{"compound": "MnFePtNi", "space_group": "#47", "system": "+0.8% equibiaxial strain in (010)", "method": "SevenNet-l3i5 (machine-learned potential)", "energy relative to the unstrained cell [meV/atom]": 1.023, "mean in-plane stress, positive in tension [GPa]": 1.593}
{"compound": "GeSi2O6", "space_group": "#21", "system": "-1% equibiaxial strain in (100)", "method": "HSE06@PBE", "theoretical band gap [eV]": 6.42}
{"compound": "WTiO4", "space_group": "#65", "system": "+1.5% equibiaxial strain in (001)", "method": "PBEsol", "density of states within about 0.2 eV of the Fermi level [states/eV per atom]": 0.588, "energy relative to the unstrained cell [meV/atom]": 6.078, "mean in-plane stress, positive in tension [GPa]": 6.350}
{"compound": "YIn2Al2N5", "space_group": "#8", "method": "RPBE", "electron effective mass [m_e]": 0.23}
{"compound": "Ti5W3", "space_group": "#229", "method": "PET-OMat-S (machine-learned potential)", "remark": "without LO-TO splitting", "highest zone-center phonon [cm-1]": 233}
{"compound": "rock-salt SnSb", "method": "PBE", "remark": "without LO-TO splitting", "highest zone-center phonon [cm-1]": 73}
{"compound": "La2SbO2", "space_group": "#139", "method": "MACE-MPA-0 (machine-learned potential)", "volume [Å³/atom]": 22.9}
{"compound": "AlB3As4", "space_group": "#44", "method": "PET-OMat-S (machine-learned potential)", "remark": "doubtful: it includes the strain energy of another functional's geometry", "formation energy [eV/atom]": 0.52}
{"compound": "AuCuMn2As2", "space_group": "#115", "method": "PBE", "lattice constant a [Å]": 3.611, "lattice constant c [Å]": 7.497, "density [g/cm³]": 8.837, "mean distance to the nearest neighbour [Å]": 2.572}
{"compound": "rock-salt VC", "space_group": "#225", "method": "optB88-vdW", "remark": "without LO-TO splitting", "highest zone-center phonon [cm-1]": 530}
{"compound": "paraelectric hexagonal YMnO3", "space_group": "#194", "system": "-1% equibiaxial strain in (10-10)", "method": "PBE", "magnetic moment [μB/atom]": 0.80, "measured": "YMnO3 (hexagonal, P63cm): saturation moment per atom 0.04 μB (in a saturating field, average per Mn over oxygen-deficient strained film on Al2O3 with coexisting ferromagnetic and antiferromagnetic regions, SQUID magnetometry)"}
{"compound": "RuCo", "space_group": "R-3m", "method": "PBE", "density of states within about 0.4 eV of the Fermi level [states/eV per atom]": 1.391, "largest spin moment on one atom [μB]": 1.379}
{"compound": "NbSiC2", "space_group": "Pm", "method": "PET-OMAD-S (machine-learned potential)", "bulk modulus [GPa]": 199}
{"compound": "γ-Si3N4", "space_group": "Fd-3m", "method": "PBE", "remark": "without LO-TO splitting", "highest zone-center phonon [cm-1]": 936, "measured": "Si3N4 (P63/m): highest zone-centre phonon 1047 cm⁻¹ (Raman)"}
{"compound": "Li2CrF6", "space_group": "#136", "system": "[001] axis strained by +1%, remaining dimensions unchanged", "method": "vdW-DF-C09", "magnetic moment [μB/atom]": 0.22}
{"compound": "Mg2GeSiO6", "space_group": "#146", "method": "SCAN", "remark": "doubtful: it includes the strain energy of another functional's geometry", "formation energy [eV/atom]": -2.72}
{"compound": "AuCuCd2Pb2", "space_group": "#22", "system": "ε_[001] = +3%, uniaxial", "method": "PBE", "longest distance from Pb to its first shell of neighbours [Å]": 3.854}
{"compound": "Sn3N4", "space_group": "#159", "method": "HSE06@PBE", "theoretical band gap [eV]": 1.17, "measured": "Sn3N4 (Fd-3m): band gap 1.6 eV (powder, soft X-ray absorption and emission spectroscopy)"}
{"compound": "Fe2Ni", "space_group": "I4/mmm", "method": "LDA", "magnetic moment [μB/atom]": 1.87}
{"compound": "ZnTe", "space_group": "#186", "method": "GLLB-SC", "theoretical band gap [eV]": 1.76, "measured": "ZnTe (F-43m): band gap 2.2 eV (approximate)"}
{"compound": "SnGe2Te3", "space_group": "#8", "method": "PBE", "lattice constant a [Å]": 19.01, "lattice constant b [Å]": 4.318, "lattice constant c [Å]": 4.513, "density [g/cm³]": 5.914, "mean distance to the nearest neighbour [Å]": 2.896, "β of the conventional cell [°]": 101.3}
{"compound": "Li2IrFeO4", "space_group": "#166", "system": "at p = 3 GPa", "method": "PBE", "remark": "doubtful: the run may have ended in a false, metastable or unconverged electronic or spin state", "density of states within about 0.2 eV of the Fermi level [states/eV per atom]": 0.959, "spin polarisation near the Fermi level [%]": 6.58, "largest spin moment on one atom [μB]": 1.935}
{"compound": "NiCuAl2", "space_group": "#123", "system": "+4.5% equibiaxial strain in (001)", "method": "PET-OMAD-S (machine-learned potential)", "volume [Å³/atom]": 12.7}
{"compound": "BeZnS2", "space_group": "#160", "method": "r2SCAN", "static dielectric constant": 8.0}